Calculated properties

Calculations on CdSiAsP in I2$_1$2$_1$2$_1$ with r2SCAN yield a density of 4.54 g/cm³, an energy above competing phases of 6 meV/atom and a cohesive energy of 3.24 eV/atom.

With HSE06, we obtain for Ba$_2$WO$_5$ in Pnma a computed band gap of 4.36 eV. Measurements on Ba2WO5 (Pnma) find a band gap of 3.9 eV (powder, UV-vis diffuse reflectance).

With AMSET without the carriers' screening of phonons (r²SCAN's bands fitted to HSE06's, with spin-orbit coupling), we obtain for CaBi$_2$Se$_4$ in R$\bar{3}$m a mobility of holes at 600 K by AMSET of 32 cm²/(V s), a peak power factor with holes at 600 K by AMSET of 1.9 μW/(cm K²), a Seebeck coefficient with 10¹⁹ holes per cm³ at 600 K by AMSET of 207 μV/K, a peak figure of merit with holes at 600 K for an assumed lattice of 0.11, a mobility of holes at 600 K by AMSET along the second-best axis of 43 cm²/(V s) and a rate at which polar phonons scatter holes in the pure crystal at 600 K of 171.9 per ps.

With r²SCAN+rVV10, we obtain for WC-type ZrTe a formation energy of -1.07 eV/atom.

Calculations on MgSc2S3 in I4/mmm (spin-orbit: if heavy) with phonons alone in r²SCAN, at 300 K yield a phonon-limited resistivity at 300 K of 42.00 μΩ cm and a mean free path of electrons at 300 K in r2SCAN, with any correction for spin-orbit coupling of 4.1 nm.

Calculations on Pr$_4$GaSe$_3$ in R$\bar{3}$m with r2SCAN yield a bulk modulus of 68 GPa.

With r2SCAN, we obtain for La$_3$InTe$_6$ in P2$_1$2$_1$2 an electronic permittivity of 11.08.

With r2SCAN, we obtain for NaLaNb$_4$O$_{12}$ in I4/mmm an electronic permittivity by r2SCAN of 5.50.

With r2SCAN, we obtain for Nb$_3$S$_2$ in I4/mmm a resistivity at 300 K of a square wire 8 nm wide in r2SCAN, with any correction for spin-orbit coupling of 35.4 μΩ cm, a Drude lifetime of the electrons at 300 K in r2SCAN, with any correction for spin-orbit coupling of 8.7 fs, a phonon-limited resistivity at 77 K by Ziman's formula in r2SCAN, with any correction for spin-orbit coupling of 4.29 μΩ cm, a plasma energy in r2SCAN of 4.18 eV, a rise of the phonon-limited resistivity with temperature at 300 K in r2SCAN, with any correction for spin-orbit coupling of 0.373 % per K and a ratio of the highest to the lowest resistivity by direction in r2SCAN, with any correction for spin-orbit coupling of 10.37.

With r2SCAN, we obtain for Sc$_4$PtGa$_3$ in Im$\bar{3}$m a width of the hyperbolic range of photon energy of 0.00 eV, a chroma C* of 4, a lightness L* of 74, a redness a* of 3, a yellowness b* of -3 and a least plasma energy over polarisations of 3.23 eV.

With r2SCAN, we obtain for Y$_3$VO$_6$ in Ibca (remark: the magnetic order is undecided) a largest atomic moment of 1.58 μB, a magnetisation of 0.17 T and a lead of parallel spins over the best other order of 0.0 meV per magnetic atom.

With G0W0 from r²SCAN, we obtain for ordered Mg$_{0.25}$Hg$_{0.5}$Cd$_{0.25}$Te in I$\bar{4}$2m a computed band gap by G0W0 to which the spectrum is moved of 1.29 eV and a computed band gap by G0W0 of 1.29 eV.

Calculations on MgP$_2$ in I4$_1$22 with r2SCAN yield a magnetic moment of 0.00 μB/atom.

With r²SCAN, with independent particles, we obtain for Y$_2$Zn$_{17}$ in R$\bar{3}$m (gap: HSE06) a thickness for an optical density of 3 at 193 nm of 55 nm, a film's refractive index n at 193 nm of 0.50 and a film's extinction coefficient k at 193 nm of 2.12.

Calculations on Bi2W2O9 in Pbcn with r2SCAN yield a volume of 13.6 Å³/atom. In experiments on Bi2W2O9 (Pbcn), the volume is 13.41 Å³/atom (298 K, diffraction).

With r2SCAN, we obtain for Ta$_2$V$_2$AuC$_3$ in P6$_3$/mmc a formation energy of -0.56 eV/atom.

With r2SCAN, we obtain for half-Heusler YPdSb a magnetic moment of 0.00 μB/atom.

With r²SCAN+U, we obtain for Fe$_3$PaO$_8$ in Cmmm a volume of 11.5 Å³/atom.

With phonons alone in r²SCAN, at 300 K, we obtain for TbZrPt$_6$ in Fm$\bar{3}$m a mean free path of electrons at 300 K in r2SCAN of 24.5 nm.

With r2SCAN, we obtain for ullmannite-type NiSbSe a mean ε2 of the transitions between bands from 800 to 2500 nm of 30.0, a mean absorption of a small sphere in water from 700 to 1350 nm of 5.2 μm² per μm³ and a mean absorption of a small sphere in water from 400 to 700 nm of 10.4 μm² per μm³.

Calculations on the (116) surface of RuO2 in I41/amd with r2SCAN yield a surface energy of 1.07 J/m2.

Calculations on TiSn$_9$O$_{20}$ in C2/m with r²SCAN+rVV10 yield a lattice thermal conductivity along a at 300 K by the Boltzmann equation in r2SCAN of 26.85 W/(m K), a lattice thermal conductivity along b at 300 K by the Boltzmann equation in r2SCAN of 24.42 W/(m K), a lattice thermal conductivity along c at 300 K by the Boltzmann equation in r2SCAN of 22.28 W/(m K), a free path beyond which half of the heat is carried at 300 K by the Boltzmann equation in r2SCAN of 74.8 nm, a mean lattice thermal conductivity with one isotope of each element at 300 K by the Boltzmann equation in r2SCAN of 25.36 W/(m K) and a share of the heat-carrying phonons' scattering that is by four-phonon collisions at 300 K by the Boltzmann equation in r2SCAN of 3.8 %.

Calculations on Mo$_5$Cr$_{11}$(010) surface in Pm (spin-paired calculation) with LDA yield a surface energy of 3.59 J/m2.

With r2SCAN, we obtain for Cu$_3$In$_2$GaSe$_6$ in C2 a lattice thermal conductivity in its best direction at 300 K by the Boltzmann equation in r2SCAN of 5.76 W/(m K).